Simulation summary

According to r2SCAN, zinc-blende GaSb (F-43m) has a mean atomic volume of 29 A^3/atom. At the r²SCAN+D3(BJ) level, triclinic YAsSe4 (#2) (P = 0.5 GPa) shows a mean atomic volume of 27 A^3/atom. At the r²SCAN+SOC level, tetragonal AgRhPt2Al4 (#99) shows a mean atomic volume of 15 A^3/atom. At the PET-OMAD-S (machine-learned potential) level, tetragonal TiPd2 (#139) (uniaxially strained by +2% along [100]) shows a mean atomic volume of 15 A^3/atom. According to PBEsol, HfGe5N8 (I-4) has a mean atomic volume of 12 A^3/atom. At the LDA level, AlB2-type calcium disilicide (P = 5 GPa) shows a mean atomic volume of 18 A^3/atom. Measurements on CaSi2 (P-3m1) at ambient pressure find a volume of 22.25 Å³/atom (diffraction). According to HSE06+D3, trigonal Sn3S2Se4 (#164) ((0001) biaxial strain, ε = +4.5%) has a mean atomic volume of 27 A^3/atom. At the GAM level, PtSi (C2/m) shows a mean atomic volume of 16 A^3/atom. As measured, PtSi (Pnma) has a volume of 14.95 Å³/atom (diffraction). At the PBEsol level, Ta2HfAsP2 (Amm2) shows a mean atomic volume of 17 A^3/atom. At the r2SCAN level, rhombohedral Al3B2As5 (#160) ((10-10) biaxial strain, ε = +2.4%) shows a mean atomic volume of 20 A^3/atom. At the LDA level, tetragonal LaPd5Sn2 (#139) shows a mean atomic volume of 17 A^3/atom. According to r2SCAN, monoclinic LuWO4 (#13) (P = 15 GPa) has a mean atomic volume of 11 A^3/atom.